First-principles data

Within r²SCAN+SOC, Pt$_{3}$Ba (R-3m, no. 166) is found to have an atomic volume of 24.6 Å³ per atom. LiAlSe2 (I-42d, #122) was studied in optB88-vdW, where its atomic volume equals 23.4 Å³ per atom. ZnO (zinc oxide) (R3m, no. 160) was studied in Tersoff (force field), where its atomic volume equals 11.8 Å³ per atom. Experiment gives ZnO (P63mc) a volume of 11.90 Å³/atom (293 K, diffraction). Within HSE06, Al$_{3}$ScGaN$_{5}$ (P1, no. 1) is found to have an atomic volume of 11.3 Å³ per atom. Within r²SCAN-L, NbTaAsP (Pmm2, no. 25) ((001) biaxial strain, ε = -2%) is found to have an atomic volume of 16.5 Å³ per atom. Pd$_{4}$S (tetrapalladium sulfide) (P-42$_{1}$c, no. 114) was studied in HSE03, where its atomic volume equals 14.8 Å³ per atom. PtS$_{2}$ (platinum disulfide) (P6$_{3}$mc, no. 186) ((0001) biaxial strain, ε = +1.6%) was studied in rev-vdW-DF2, where its atomic volume equals 19.4 Å³ per atom. Experimentally, unstrained PtS2 (P-3m1) has a volume of 18.26 Å³/atom (diffraction). PdLa$_{2}$Si$_{3}$ (Pmm2, no. 25) ((001) biaxial strain, ε = +2%) was studied in r2SCAN, where its atomic volume equals 22.7 Å³ per atom. Within PBEsol, PbAuCsTe$_{2}$ (Cmme, no. 67) is found to have an atomic volume of 38.2 Å³ per atom. Within PET-OMAD-S (machine-learned potential), zinc-blende SiGe ((111) biaxial strain, ε = +3.6%) is found to have an atomic volume of 22.4 Å³ per atom. Hg$_{2}$Cd$_{3}$MgS$_{6}$ (P3m1, no. 156) was studied in r2SCAN, where its atomic volume equals 25.2 Å³ per atom. Cd$_{2}$TlPd$_{6}$Pt$_{3}$ (C2/m, no. 12) was studied in SOGGA, where its atomic volume equals 15.6 Å³ per atom.